* α-MgPd3 (I4/mmm): r2SCAN meta-GGA formation energy -0.47 eV atom⁻¹
* SnTlCl3 (No. 161): r2SCAN meta-GGA formation energy -1.15 eV atom⁻¹
* D03-ordered AlFe3: r2SCAN meta-GGA formation energy -0.14 eV atom⁻¹ [measured: formation enthalpy -0.202 eV/atom (assessed experimental data)]
* NbSnS2 (No. 187): r2SCAN meta-GGA formation energy -0.98 eV atom⁻¹
* NbBiBa2O6 (No. 148): r2SCAN meta-GGA formation energy -2.69 eV atom⁻¹
* Na3KH4 (No. 221): HSE06+D3 formation energy -0.25 eV atom⁻¹
* Re2Si (P63/mmc): r2SCAN meta-GGA formation energy -0.09 eV atom⁻¹
* ScHgCsSe3 (No. 63): r2SCAN meta-GGA formation energy -1.31 eV atom⁻¹
* CdMg2Ca2 (No. 139): r2SCAN meta-GGA formation energy -0.19 eV atom⁻¹
* Zr5HTe4 (I4/m): optB86b-vdW formation energy -0.85 eV atom⁻¹
* Zn5Sb2Br4 (No. 82): r2SCAN+rVV10 formation energy -0.54 eV atom⁻¹
* NaLaSn2S4 (I-4m2): r2SCAN+rVV10 formation energy -1.27 eV atom⁻¹